famatinite-type Ga$_{3}$InP$_{4}$ / HSE06@PBE / calculated direct gap E$_{g}$,dir 2.200 eV
CdCl2-type CdBr2 (space group R-3m), +1.5% uniaxial strain along [11-20] / HSE06@PBE / calculated direct gap E$_{g}$,dir 3.927 eV [experiment: unstrained CdBr2 (R-3m): optical gap 4.96 eV (lowest exciton absorption band)]
TiNiSn (space group F-43m), on the lattice of HfNiSn / PBE / calculated direct gap E$_{g}$,dir 1.092 eV
cubic Na$_{2}$S, -1% biaxial strain in the (001) plane / HSE06@PBE / calculated direct gap E$_{g}$,dir 3.538 eV
ZnO (space group F-43m), +0.75% biaxial strain in the (001) plane / HSE06 / calculated direct gap E$_{g}$,dir 2.350 eV [experiment: unstrained ZnO (zinc blende, F-43m): band gap 3.27 eV]
PtRb$_{2}$C$_{2}$ (space group P-3m1) / GW (G₀W₀@PBE) / calculated direct gap E$_{g}$,dir 1.504 eV
wurtzite CdSe / PBE / calculated direct gap E$_{g}$,dir 0.547 eV [experiment: band gap 1.7 eV (300 K)]
hexagonal La$_{2}$O$_{2}$S / GW (G₀W₀@PBE) / calculated direct gap E$_{g}$,dir 4.981 eV
AlInN$_{2}$ (space group P3m1) / GW (G₀W₀@PBE) / calculated direct gap E$_{g}$,dir 1.895 eV [experiment: Al0.5In0.5N (alloy, wurtzite, P63mc): optical gap 2.56 eV (film, sputtered on sapphire, degenerate n-type 10^20-10^21 cm-3, Burstein-Moss shifted)]
Cs2SiF6 (space group Fm-3m) / HSE06@PBE / calculated direct gap E$_{g}$,dir 9.491 eV
AlSrSiH (space group P3m1) / HSE06@PBE / calculated direct gap E$_{g}$,dir 1.757 eV
3C-SiC (space group F-43m), +2% uniaxial strain along [110] / PBEsol / calculated direct gap E$_{g}$,dir 4.271 eV [experiment: unstrained SiC (cubic, F-43m): smallest direct gap 6.0 eV (300 K)]